Simulation summary

formula; space group; case; theory; remark; result; lab value
CdSb; Pbca, orthorhombic; -; LDA; -; volume per atom 27.6 Å^3/atom; volume = 28.46 Å³/atom (diffraction)
PtTe4W; P2/m, monoclinic; -; LDA; -; average DOS within approximately ±0.2 eV of the Fermi level 0.595 states/eV per atom; -
FeNi2O6Te; R3, rhombohedral; -2% biaxial strain in the (0001) plane; PET-OMat-S (machine-learned potential); not the ground state; "E_strained − E_unstrained 8.647 meV per atom; mean in-plane stress (negative in compression) -6.349 GPa"; -
BaClF; P4/nmm, tetragonal; -1.5% biaxial strain in the (100) plane, other dimensions held; AM05; -; calculated bandgap 5.78 eV; -
rock-salt BrLi; -; +5.4% shear strain between [001] and [110]; r²SCAN; -; "E_strained − E_unstrained 3.984 meV per atom; shearing stress 1.151 GPa"; -
ordered NiGe0.5Si0.5; Pmc21, orthorhombic; +3% biaxial strain in the (001) plane; PBEsol; -; "Fermi-level density of states 0.326 states/eV per atom; E_strained − E_unstrained 17.14 meV per atom; mean in-plane stress (negative in compression) 6.706 GPa"; -
marcasite-type FeSe2; -; +2% biaxial strain in the (010) plane; PBE; -; min. optical phonon freq. at Γ (imag. as negative) 140.9 1/cm; -
InPt2Sb; Pmn21, orthorhombic; on the lattice of Pt2InAs; rev-vdW-DF2; -; average DOS within approximately ±0.2 eV of the Fermi level 0.326 states/eV per atom; -
Al2TeSe; R3m; -; PET-OMAD-S+D3(BJ) (machine-learned potential); -; volume per atom 26.0 Å^3/atom; -
CoGa5In5La2; I-4m2, tetragonal; -; PET-OMat-S (machine-learned potential); -; min. optical phonon freq. at Γ (imag. as negative) 24.45 1/cm; -
EuCaTi2O6; P4/mmm; -; MACE-MPA-0 (machine-learned potential); -; heat of formation -3.26 eV atom⁻¹; -
TiNb2TaO8; Pm; -1.6% biaxial strain in the (010) plane; r²SCAN; -; "average DOS within approximately ±0.4 eV of the Fermi level 0.518 states/eV per atom; E_strained − E_unstrained 7.451 meV per atom; mean in-plane stress (negative in compression) -5.820 GPa"; -
Pb2Rh; I4/mcm; -; revTPSS; -; volume per atom 21.4 Å^3/atom; volume = 21.64 Å³/atom (diffraction)
Sn2GeSe6; P-31m; at 4.5 GPa; PBE+D3(BJ); -; min. optical phonon freq. at Γ (imag. as negative) 42.63 1/cm; -
pyrite-type PdSb2; -; -; PET-OMAD-S (machine-learned potential); -; heat of formation -0.37 eV atom⁻¹; -
SnS2; -; sheet; PBEsol; -; min. optical phonon freq. at Γ (imag. as negative) 193.1 1/cm; -
AgAlO2; P3m1, trigonal; on the lattice of AgGaO2; MACE-MPA-0 (machine-learned potential); -; min. optical phonon freq. at Γ (imag. as negative) 60.69 1/cm; -
AlIn2N4Y; Cm, monoclinic; -; PET-OMat-S (machine-learned potential); -; "G_Hill 52.10 GPa; modulus of elasticity (Hill average) 137.3 GPa; Poisson's ratio (Hill) 0.318; longitudinal sound velocity v_l (polycrystalline) 5.954 km s⁻¹; isotropic aggregate V_S 3.077 km s⁻¹; Debye temperature from elastic constants 414.5 K"; -
S2V3; R32, rhombohedral; on the lattice of Ni3S2; PBE; -; "mean nearest-neighbour distance 2.194 angstrom; mean V-site bond distance (CN = 8) 2.445 angstrom"; -
AuCdSb; P4/nmm, tetragonal; at 2 GPa; CHGNet 0.3.0 (machine-learned potential); -; volume per atom 25.3 Å^3/atom; -
MgZnGa4O8; F-43m; -; mBJ; -; electron effective mass m* 0.36 m_0; -
In3Pd8Sn; P-6m2, hexagonal; -; AM05; -; average DOS within approximately ±0.4 eV of the Fermi level 0.385 states/eV per atom; -
Mn2NiPd; P4/mmm; -; LDA (VWN); -; total magnetic moment per atom 0.00 μB/atom; -
ordered Ta0.5Nb0.5P; Pc, monoclinic; -3% biaxial strain in the (001) plane; SevenNet-l3i5 (machine-learned potential); -; volume per atom 15.6 Å^3/atom; -